## HfZr₂SiO₈ [I4̄]
PBE+U results
hole mass (harmonic mean over directions): 2.181 m_e

## manganese metal (Mn) [Im3̄m]
PBE results
density of states at the Fermi level: 2.072 states/eV per atom
mean Fermi velocity: 3.426 10⁵ m/s

## TaCuAl2 [I-4m2]
vdW-DF-C09 results
density of states at the Fermi level: 0.711 states/eV per atom
mean Fermi velocity: 3.642 10⁵ m/s

## TiHfSrBaO₆ [Pmmm]
r2SCAN results
hole mass (harmonic mean over directions): 1.234 m_e

## orthorhombic gadolinium scandate, +3% uniaxial strain along [100], other dimensions held
PET-OMat-S (machine-learned potential) results
energy relative to the unstrained cell: 10.18 meV/atom
uniaxial stress, positive in tension: 8.323 GPa

## CdSnO₂ [P4/nmm]
LDA results
volume: 15.5 Å³ per atom

## Al₂BiLuO₆ [P4/mmm]
r2SCAN+rVV10 results
remark: doubtful
hole mass (harmonic mean over directions): 1.422 m_e

## FeNiB2 [Amm2], +1.5% uniaxial strain along [100], other dimensions held
PBE results
mean distance to the nearest neighbour: 1.973 Å
shortest distance from Fe to its first shell of neighbours: 2.121 Å
longest distance from Fe to its first shell of neighbours: 2.170 Å

## PbTiBa₂O₆ [Amm2], +3.6% biaxial strain in the (100) plane
SevenNet-l3i5 (machine-learned potential) results
energy relative to the unstrained cell: 14.48 meV/atom
mean in-plane stress, positive in tension: 3.862 GPa

## zirconium germanate (ZrGeO₄) [Pmc2₁]
rigid-ion Morse (force field) results
remark: doubtful: it relaxed to a cell whose proportions differ from the given one's by over 8%
shear modulus (Hill average): 97.43 GPa
Young's modulus (Hill average): 248.2 GPa
Poisson's ratio (Hill average): 0.274
longitudinal speed of sound in a polycrystal: 7.544 km/s
transverse speed of sound in a polycrystal: 4.210 km/s
elastic Debye temperature: 618.8 K

## hexagonal tungsten mononitride [P6̄m2]
MACE-MPA-0 (machine-learned potential) results
volume: 9.8 Å³ per atom
experiment: volume 10.23 Å³/atom (diffraction)

## RuW [P4/mmm]
PET-MAD-S 1.6 (machine-learned potential) results
volume: 14.8 Å³ per atom

## La2TiO5 [Pnma]
r2SCAN results
longest distance from Ti to its first shell of neighbours: 2.025 Å

## SiIn [I-4m2], at 1 GPa
PBEsol results
density of states within about 0.2 eV of the Fermi level: 0.468 states/eV per atom
mean Fermi velocity: 10.49 10⁵ m/s

## Zn₇HgS₆Se₂ [Cm]
LDA results
volume: 20.1 Å³ per atom

## Ba2PbO4 [Pbam], on the lattice of Sr2PbO4
PBEsol results
mean electron mass: 0.45 electron masses

## TiHfPb₂O₆ [Amm2]
r2SCAN results
remark: doubtful
mean electron mass: 1.18 electron masses

## manganese metasilicate (MnSiO₃) [R3c], at 2.5 GPa
PBEsol results
largest spin moment on one atom: 4.454 μB

## lithium bismuthate (LiBiO₃) [R3̄c]
PBEsol results
volume: 12.0 Å³ per atom

## WVN₂ [Pmm2]
PET-OMat-S (machine-learned potential) results
bulk modulus: 355 GPa

## LaTaO4 [Cmc21]
PBE results
longest distance from O to its first shell of neighbours: 2.095 Å

## Tl4AgInH8 [Cmmm], on the lattice of Cs4AgInH8
PBE results
density of states within about 0.4 eV of the Fermi level: 0.207 states/eV per atom

## copper monoselenide (CuSe) [P4/nmm]
r2SCAN+D3(BJ) results
volume: 18.7 Å³ per atom
experiment: CuSe (P63/mmc): volume 19.31 Å³/atom (diffraction)

## PbLa₂S₄ [I4̄2d], -0.8% biaxial strain in the (110) plane
PBEsol results
lattice constant a: 8.687 Å
lattice constant c: 8.575 Å
density: 6.296 g/cm³
mean distance to the nearest neighbour: 2.887 Å
shortest distance from La to its first shell of neighbours: 2.870 Å
longest distance from La to its first shell of neighbours: 3.148 Å